Calculations on monoclinic K₂GeTeS₂ (space group C2/m) with r2SCAN+rVV10 yield a formation energy per atom of -0.98 eV per atom. Calculations on tetragonal BaCa₂F₆ (space group I4/mmm) with r²SCAN yield a formation energy per atom of -4.18 eV per atom. Calculations on tetragonal YMnAs (space group P4/nmm) with r²SCAN yield an atomic volume of 19.5 Å³/atom. With r²SCAN, we obtain for orthorhombic LiGaF₄ (space group C222₁) a net magnetization of 0.00 μB per atom. With r²SCAN, we obtain for Ba3SrCuO5 (space group Pmmn) a crystal density of 5.93 g/cm³, an energy above the lowest-energy combination of other phases of 21 meV/atom and a cohesion energy of 5.04 eV per atom. With r²SCAN, we obtain for cubic LiYSn (space group F-43m) a formation energy per atom of -0.57 eV per atom. Calculations on RbTl4Cl5 (space group P21) with r²SCAN yield an atomic volume of 32.5 Å³/atom. With r²SCAN, we obtain for hexagonal CrRu₃ (space group P6₃/mmc) a bulk modulus B_0 of 243 GPa. Calculations on monoclinic OsGe₂ (space group C2/m) with r²SCAN yield an atomic volume of 15.7 Å³/atom. Calculations on TlFeO2 (space group R32) with r2SCAN+U yield a formation energy per atom of -1.35 eV per atom. Calculations on cubic double perovskite Sr₂GaTaO₆ with GGA-PBE yield a net magnetization of 0.00 μB per atom. Calculations on cubic RbPaS₃ (space group Pm-3m) with r2SCAN+rVV10 yield an atomic volume of 28.7 Å³/atom. Calculations on TiFeBN (space group Cmcm) with r²SCAN yield an atomic volume of 8.8 Å³/atom. Calculations on LiNbO3-type NiTiO₃ with r²SCAN yield a formation energy per atom of -2.47 eV per atom. Experimentally, NiTiO3 (R-3) has a formation enthalpy of -1201 kJ/mol (298 K). Calculations on ilmenite-type MgGeO₃ (space group R-3) with r2SCAN0 yield a calculated energy gap of 7.53 eV. Experimentally, MgGeO3 (Pbca) has an optical gap of 5.68 eV (polycrystal, 295 K, diffuse reflectance). Calculations on monoclinic La₂BrCl₂ (space group C2/m) with HSE yield a calculated energy gap of 0.76 eV.